Within r2SCAN, tetragonal scandium silicide (Sc<sub>2</sub>Si) [I4/mcm] is found to have a volume of 20.4 Å³/atom.

tetragonal potassium aluminum selenide (KAlSe<sub>2</sub>) [I-42d] was studied in rev-vdW-DF2, where its volume equals 28.5 Å³/atom.

Experiment gives Lu2WO6 (P2/c) a volume of 11.96 Å³/atom (300 K, diffraction). Within rev-vdW-DF2+U, tetragonal lutetium tungsten oxide (Lu<sub>2</sub>WO<sub>6</sub>) [I-42m] is found to have a volume of 13.7 Å³/atom.

tetragonal titanium niobium nitride (TiNb<sub>2</sub>N) [P4/nmm] was studied in LDA, where its volume equals 13.4 Å³/atom.

Ge3SSeTe [Cm, no. 8] was studied in MACE-MPA-0 (machine-learned potential), where its volume equals 24.3 Å³/atom.

tetragonal AgAlSiS<sub>4</sub> [I-4] ((001) plane strained biaxially by +1%) was studied in r2SCAN+D4, where its volume equals 21.9 Å³/atom.

Within vdW-DF-cx, triclinic H<sub>3</sub>F<sub>2</sub> [P1] (remark: doubtful: it relaxed to a cell whose proportions differ from the given one's by over 8%) is found to have a volume of 11.5 Å³/atom.

Experimentally, SnO2 (P42/mnm) has a volume of 11.91 Å³/atom (diffraction). Within PET-OMAD-S (machine-learned potential), tetragonal rutile tin dioxide is found to have a volume of 12.2 Å³/atom.

Within PBEsol, monoclinic Mg<sub>2</sub>ZnC<sub>3</sub>N<sub>6</sub> [C2/m] (under 16 GPa) is found to have a volume of 9.2 Å³/atom.

Na4H2O2BrCl [Pm] was studied in SevenNet-l3i5 (machine-learned potential), where its volume equals 16.9 Å³/atom.

cubic sodium lithium oxide (Na<sub>5</sub>Li<sub>3</sub>O<sub>4</sub>) [P-43m] was studied in PBEsol, where its volume equals 12.1 Å³/atom.

Within HSE06, monoclinic yttrium bismuth oxide (YBiO<sub>4</sub>) [P2/c] (remark: doubtful: this method may have relaxed the cell to another structure than the given one) is found to have a volume of 13.0 Å³/atom.